DFT results

formula	space group	system	theory	calculated largest energy gap near the Fermi level [eV]	calculated HOMO-LUMO gap [eV]	total magnetization of the cell [μ_B]	maximum spin magnetic moment on a single atom [μ_B]	experimental value
InO3Y	P63cm	indium-site vanadium, on 1 of 6 sublattice sites	RS-DDH	2.764	2.764	2	1.633	undoped InO3Y (P63cm): band gap = 3.8 eV (powder, diffuse reflectance edge)